{"compound": "In2S3", "space_group": "R-3c", "system": "+0.5% biaxial strain in the (10-10) plane", "method": "hybrid DFT (HSE06)", "lowest optical-branch frequency at the BZ center (negative for an imaginary mode) [1/cm]": 63.41}
{"compound": "Ti2Ge", "space_group": "I4/mmm", "method": "DFT-LDA", "average DOS within approximately ±0.2 eV of the Fermi level [states/eV per atom]": 0.701, "mean magnitude of the group velocity on the Fermi surface [10⁵ m/s]": 2.280}
{"compound": "Cd3HgSSe2Te", "space_group": "Cm", "method": "PET-OMat-S (machine-learned potential)", "transverse sound velocity vt of the polycrystalline aggregate [km s⁻¹]": 1.567, "Debye temperature from elastic constants [K]": 167.7}
{"compound": "KInSe2", "space_group": "I-4m2", "observed": "KInSe2 (C2/c): volume 31.17 Å³/atom (diffraction)", "method": "TPSS", "cell volume per atom [Å3/atom]": 30}
{"compound": "CdZn7Se2Te6", "space_group": "Pmm2", "system": "-1.6% (010) biaxial strain", "method": "MACE-MPA-0 (machine-learned potential)", "cell volume per atom [Å3/atom]": 29}
{"compound": "Zn4CuGaAs", "space_group": "P4/mmm", "method": "hybrid DFT (HSE06)", "theoretical energy band gap [eV]": 0.0}
{"compound": "Cs2Na2Mg4As3P", "space_group": "I4mm", "system": "at 8 GPa", "method": "TM", "theoretical energy band gap [eV]": 1.1}
{"compound": "MgHf3N", "space_group": "Pm-3m", "method": "SevenNet-0 (machine-learned potential)", "lowest optical-branch frequency at the BZ center (negative for an imaginary mode) [1/cm]": 81.62}
{"compound": "CsICl2", "space_group": "P63/mmc", "observed": "CsICl2 (R-3m): volume 35.27 Å³/atom (diffraction)", "method": "WC", "cell volume per atom [Å3/atom]": 51}
{"compound": "Nb2AlSb3", "space_group": "P-4m2", "method": "hybrid DFT (HSE06)", "theoretical energy band gap [eV]": 0.0}
{"compound": "WTe3Se8", "space_group": "R-3m", "system": "under 2 GPa", "method": "HISS", "average DOS within approximately ±0.4 eV of the Fermi level [states/eV per atom]": 0.279}
{"compound": "La2RhC", "space_group": "Immm", "method": "optB88-vdW", "cell volume per atom [Å3/atom]": 26}